low-temperature lawsonite CaAl2Si2O7(OH)2·H2O (Pna21): theory against experiment

Volume: expt.: 8.84 Å³/atom (110 K, diffraction) | calculated: r²SCAN 8.84 Å³/atom